DFT results

formula	space group	system	functional	theoretical band gap [eV]	experiment
C18H10Cl2O2S2	#2	at 1.5 GPa	DD-r2SCANH	2.66	C18H10Cl2O2S2 (P-1) at ambient pressure: optical gap = 2.08 eV (295 K, optical spectroscopy)
CdBH5	#15	-0.5% biaxial strain in the (001) plane	SOGGA	2.12	-
MgRuIrSn	#216	-	DFT (LDA)	0.00	-
K3Ag2AuAs2	#12	-1.2% biaxial strain in the (001) plane	DFT-HSE06	1.45	-
RuCu5Al	R3m	-	DFT (LDA)	0.00	-
Fr2HfCl6	#164	-	DFT-HSE06	5.61	-
Sr2TeCl2	#164	-	r2SCAN+rVV10	3.37	-
Sc4PtNi2Al	#166	-1% biaxial strain in the (0001) plane	HSE12s	0.00	-